Calculated properties

Compound; Symmetry; System; Functional; Remark; Result; expt.
ZrGeO4; P4/nbm, no. 125; -; GGA-PBE; -; volume per atom 11 A^3/atom; ZrGeO4 (I41/a): volume 10.41 Å³/atom (diffraction)
In2GaAlAs4; Pmm2, no. 25; -; MACE-MPA-0 (machine-learned potential); -; volume per atom 27 A^3/atom; -
GaYO3; P3m1; -; GGA-PBEsol; -; static dielectric constant ε0 15; -
Nb2S3Se; P3m1, no. 156; -; PBE+D3(BJ); -; "density 5.165 g/cc; mean NN distance 2.486 Å; lattice parameter along the a axis 3.332 Å; lattice constant c 12.07 Å; average distance from the Nb site to its 6 nearest neighbors 2.498 Å"; -
Fe7Co4Ni3; P4/mmm; -0.75% uniaxial strain along [001]; GGA-PBEsol; doubtful; elastic strain energy 0.133 meV atom⁻¹; -
monoclinic HfO2; P21/c, no. 14; -; HSE06@PBE; -; calculated minimum vertical band gap 5.972 eV; smallest direct gap 5.61 eV (monoclinic, powder, 300 K, diffuse reflectance)
wurtzite GaN; P63mc, no. 186; -; GGA-PBE; -; "G_VRH 104.2 GPa; isotropic Young's modulus in the Voigt–Reuss–Hill (VRH) scheme 260.1 GPa; elastic stiffness coefficient c11 323.7 GPa; elastic stiffness coefficient c12 113.2 GPa; elastic stiffness coefficient c13 80.15 GPa"; shear modulus 123 GPa (isotropic average of measured elastic constants), Young's modulus 295 GPa (nanoindentation), C11 390 GPa (wurtzite), C12 129.2 GPa (wurtzite, single crystal, 303 K, resonant ultrasound spectroscopy with laser-Doppler interferometry), C13 106 GPa (single crystal, 300 K)
Zr2TiN3; P21/m, no. 11; under biaxial strain of -1% in the (010) plane; r²SCAN; -; calculated band gap 0.0 eV; -
PbZrO2Se; P4/mmm, no. 123; pressure: 15 GPa; DFT-LDA; -; orientationally averaged effective hole mass (harmonic average) 0.102 m_0; -
Ni6BGa2; P-62m; -; r²SCAN; -; volume per atom 11 A^3/atom; -
TiTa2NbC4; R3m, no. 160; under biaxial strain of -2% in the (0001) plane; rev-vdW-DF2; -; density of states within about 0.2 eV of the Fermi energy 0.298 states/eV per atom; -
SrCuSnO4; I4mm, no. 107; -; MACE-MPA-0 (machine-learned potential); without LO-TO splitting; highest Γ-point phonon frequency 587 cm⁻¹; -
RuNiSi4; R-3m, no. 166; -; PET-OMat-S (machine-learned potential); -; elastic stiffness coefficient c44 36.80 GPa; -
AlGaO3; R3c; +2.4% biaxial strain in the (0001) plane; r²SCAN; -; "lowest optical-branch frequency at the BZ center (negative for an imaginary mode) 185.6 cm⁻¹; average high-frequency dielectric constant 3.609; directionally averaged long-wavelength refractive index 1.900; birefringence n∥ − n⊥ relative to the optic axis -0.050"; -
ZrSi2O6; C222, no. 21; -; GGA-PBE; doubtful: it includes the strain energy of another functional's geometry; heat of formation -3.0 eV per atom; -
Na3OCl; Pm-3m, no. 221; -; GGA-PBEsol; -; "lattice parameter along the a axis 4.482 Å; density 2.220 g/cc; mean NN distance 2.427 Å; smallest first-neighbour distance of oxygen 2.241 Å; longest O bond length in the first coordination shell 2.241 Å"; a = 4.496 Å (diffraction)